GFN1-xTB (tight binding) gives Sn3Si4Ge7 in R3m, no. 160 (ordering with R3m symmetry, 29% of pairs unlike) a stiffness matrix element C44 of 25.13 GPa, a νH of 0.313, a Vickers hardness (empirical model) of 4.290 GPa, a polycrystalline P-wave velocity of 4.755 km s⁻¹, an isotropic aggregate VS of 2.481 km s⁻¹ and a Debye temperature derived from elastic moduli of 282.2 K. PET-OMat-S (machine-learned potential) predicts that PdWS4 in Imma, no. 74 (remark: without LO-TO splitting) has a highest optical phonon frequency at Γ of 355 cm⁻¹. HSE gives CdZnAsI in R3m a calculated energy band gap of 0.52 eV. LDA gives CoPd3Ni2 in C2/m, no. 12 (-4.5% uniaxial strain parallel to [001]) a density of states within about 0.2 eV of the Fermi energy of 1.304 states/eV per atom, a DOS spin polarization near EF of -68.05 %, a largest atomic spin magnetic moment of 1.843 μ_B, a strain energy per atom of 21.54 meV atom⁻¹ and a stress along the uniaxial loading direction (positive for tension) of -11.79 GPa. LDA predicts that Be5Hf in P6/mmm, no. 191 (shear strain of +3% between the [1-100] and [0001] directions) has a density of states within about 0.2 eV of the Fermi energy of 0.227 states/eV per atom, a strain energy per atom of 4.765 meV atom⁻¹ and a shearing stress of 5.245 GPa. MACE-MPA-0 (machine-learned potential) predicts that Hf4TiCN4 in R3m, no. 160 has a shear modulus (VRH average) of 153.5 GPa, a Young's modulus (Voigt–Reuss–Hill average) of 387.3 GPa, a stiffness matrix element C11 of 481.8 GPa, a stiffness matrix element C12 of 173.3 GPa, a stiffness matrix element C13 of 171.1 GPa and a stiffness matrix element C33 of 448.8 GPa. When Hf4TiCN4 (alloy, Fm-3m) is measured, the Young's modulus is 410 GPa (sound velocity). MACE-MPA-0 (machine-learned potential) gives an isolated sheet of BiSbSe3 (under an in-plane biaxial strain of +4%) a strain energy per atom of 19.38 meV atom⁻¹ and an average in-plane stress (tensile positive) of 2.434 N/m. GW (G0W0 from PBE) predicts that PbSnSTe in R3m, no. 160 has a calculated energy band gap of 0.47 eV. r²SCAN gives LaBi2O4Cl in P4/mmm, no. 123 (shear strain of +2.25% between the [110] and [001] directions) an electron band mass of 0.30 m_0. RPBE predicts that an isolated sheet of GeSb2Se2Te2 (remark: doubtful) has an ionization energy of 4.60 eV. GGA-PBEsol predicts that Lu2Ge2O5 in P-3m1, no. 164 has an electron band mass of 0.38 m_0. GGA-PBE predicts that MgRuSn4 in I4/mcm, no. 140 ((001) in-plane biaxial strain of -1.2%) has a strain component in the direction normal to (001) of 0.721 %. r²SCAN gives Cu2SnBi in P-6m2, no. 187 (remark: doubtful) a Fermi-surface average of vF of 8.858 10⁵ m/s. GGA-PBEsol gives InGaNSb in Cm a V/N of 19.7 Å3/atom. PET-OMat-S (machine-learned potential) gives galena (PbS) a shear modulus (VRH average) of 26.40 GPa, a Young's modulus (Voigt–Reuss–Hill average) of 67.14 GPa, a stiffness matrix element C11 of 120.8 GPa, a stiffness matrix element C12 of 13.08 GPa, a stiffness matrix element C44 of 15.66 GPa and a νH of 0.272. Experiment gives PbS (Fm-3m) a shear modulus of 31.9 GPa (galena, 298 K, isotropic average), a Young's modulus of 70.2 GPa (300 K, ultrasonic pulse-echo), a C11 of 127 GPa (rock salt, 300 K), a C12 of 29.8 GPa (300 K), a C44 of 25 GPa (galena, single crystal, 298 K) and a Poisson's ratio of 0.27 (cubic, polycrystal, 293 K). GGA-PBE predicts that Rb3Ge3Br2ClI6 in Cm, no. 8 (+1.5% biaxial strain parallel to (001), zero out-of-plane strain) has an electron band mass of 0.09 m_0.